{"compound": "Os2Np", "space_group": "Fm-3m", "observed": "Os2Np (Fd-3m): saturation moment per atom = 0.1467 μB (bulk magnetization)", "method": "r2SCAN+rVV10", "net magnetization [μB/atom]": 0.62}
{"compound": "Al2Mn3Ge3O12 garnet", "method": "r2SCAN+U", "net magnetization [μB/atom]": 0.00}
{"compound": "Bi2Ge2Sb2Te5", "space_group": "R-3m", "method": "DFT-PBE", "net magnetization [μB/atom]": 0.00}
{"compound": "Ta2NiSe2S3", "space_group": "Cmc21", "method": "r2SCAN+rVV10", "net magnetization [μB/atom]": 0.00}